First-principles data

N12 gives MoPO5 (space group #15) (at 6 GPa) a highest spin moment of any atom of 0.817 μB.
SG4 predicts that InAlPSb (space group #11) (+2% biaxial strain in the (001) plane) has a DOS within ~0.2 eV of EF of 0.341 states/eV per atom.
PBEsol gives LuInC3N6 (space group #146) an average volume per atom of 14.6 Å³/atom.
r²SCAN predicts that MgCdHg2S4 (space group R3m) has an elastic Debye temperature θD of 198.8 K.
LDA predicts that Cr3Pd (space group Pm-3n) (on the lattice of V3Pd) has a highest spin moment of any atom of 0.000 μB.
HSE06 gives BaSrGeS4 (space group #11) (-2.4% uniaxial strain along [100]) a calculated band-gap energy of 3.69 eV.
SG4 predicts that MgAu2F12 (space group #115) has a calculated direct band gap of 1.587 eV.
As measured, MnBr2 (P-3m1) has a band gap of 4.4 eV (film, 1 layer, 1.7 K, scanning tunnelling spectroscopy). GW (G₀W₀@HSE06) predicts that MnBr2 (space group #12) has a calculated band-gap energy of 5.76 eV.